{"formula": "rhombohedral InGaZnO₄", "sg": "R3m", "case": "+3% biaxial strain in the (11-20) plane, other dimensions held", "xc": "BLYP", "electron effective mass [m₀]": 0.13, "experimental value": "unstrained InGaZnO4 (R-3m): electron mass = 0.2 m_e (Seebeck coefficient against carrier density)"}
{"formula": "trigonal ordered Mg₀.₅Cd₀.₂₅Zn₀.₂₅O", "sg": "P3m1", "case": "+2.4% biaxial strain in the (0001) plane", "xc": "HSE06", "electron effective mass [m₀]": 0.34}
{"formula": "trigonal GaAl₂As₃", "sg": "P3m1", "case": "+2.4% biaxial strain in the (0001) plane", "xc": "r²SCAN", "electron effective mass [m₀]": 0.12}
{"formula": "Ba4Zn2PNAs2", "sg": "Pm", "xc": "PBEsol", "electron effective mass [m₀]": 0.31}